α-P4S3: theory against experiment

Bulk modulus: calculated: r2SCAN+rVV10 11 GPa | expt.: 5.9 GPa (α, 298 K, isothermal)
Density: calculated: r2SCAN+rVV10 2.13 g/cm³ | expt.: 2.03 g/cm³ (single crystal, direct density measurement); 2.08 g/cm³ (crystal or theoretical maximum density)
Volume: calculated: HSE06 31.45 Å³/atom; r2SCAN+D3 24.37 Å³/atom; LAK 26.52 Å³/atom; MACE-MPA-0 (a learned potential that was trained on PBE), at its own relaxed structure and not DFT's 31.31 Å³/atom; vdW-DF2 27.77 Å³/atom; LDA 21.83 Å³/atom; vdW-DF-cx 23.47 Å³/atom; r2SCAN-L 26.37 Å³/atom; PBE 34.55 Å³/atom; r2SCAN+rVV10 24.49 Å³/atom; MS2 28.27 Å³/atom; PET-MAD (a learned potential that was trained on r2SCAN), at its own relaxed structure and not DFT's 27.32 Å³/atom; PBEsol 24.52 Å³/atom; rVV10 24.41 Å³/atom | expt.: 24.29 Å³/atom (diffraction)
Formation energy: calculated: LDA -0.116 eV/atom; r2SCAN+D4 -0.152 eV/atom; PBEsol -0.127 eV/atom; MACE-MPA-0 (a learned potential that was trained on PBE), at its own relaxed structure and not DFT's -0.16 eV/atom; vdW-DF-cx -0.125 eV/atom; r2SCANh -0.175 eV/atom; BEEF-vdW, with its ensemble's spread -0.173 eV/atom; SCAN -0.165 eV/atom; LAK -0.173 eV/atom; r2SCAN -0.169 eV/atom; rev-vdW-DF2 -0.134 eV/atom; PBE -0.166 eV/atom; PET-OMat (a learned potential that was trained on PBE), at its own relaxed structure and not DFT's -0.14 eV/atom; MS2 -0.149 eV/atom | expt.: -154.2 kJ/mol, or -0.2283 eV/atom (formation enthalpy, 298 K); -154.81 kJ/mol, or -0.22921 eV/atom (formation enthalpy); -224.6 kJ/mol, or -0.3325 eV/atom (formation enthalpy, 298 K)